Simulation summary

formula; space group; case; theory; remark; result; lab value
ordered Si0.5Ge0.5; P3m1; (10-10) biaxial strain, ε = +1%; Tersoff (force field); without LO-TO splitting; ω_max(Γ) 498 cm⁻¹; Si0.5Ge0.5 (diamond-type random alloy, Fd-3m): highest zone-centre phonon = 490 cm⁻¹ (film, 300 K, Raman scattering)
Al2As4BGa; P-42m; -; HSE06@PBE; -; calculated smallest valence-to-conduction band gap at the same k-point 1.704 eV; -